Calculated properties

| compound | case | method | calculated minimum direct energy gap [eV] | experimental value |
|---|---|---|---|---|
| wurtzite GaP(101̄0) slab | 10.1 Å film | HSE06@PBE | 2.243 | GaP (P63mc): band gap 2.19 eV (nanostructure, film, 10 K, photoluminescence excitation) |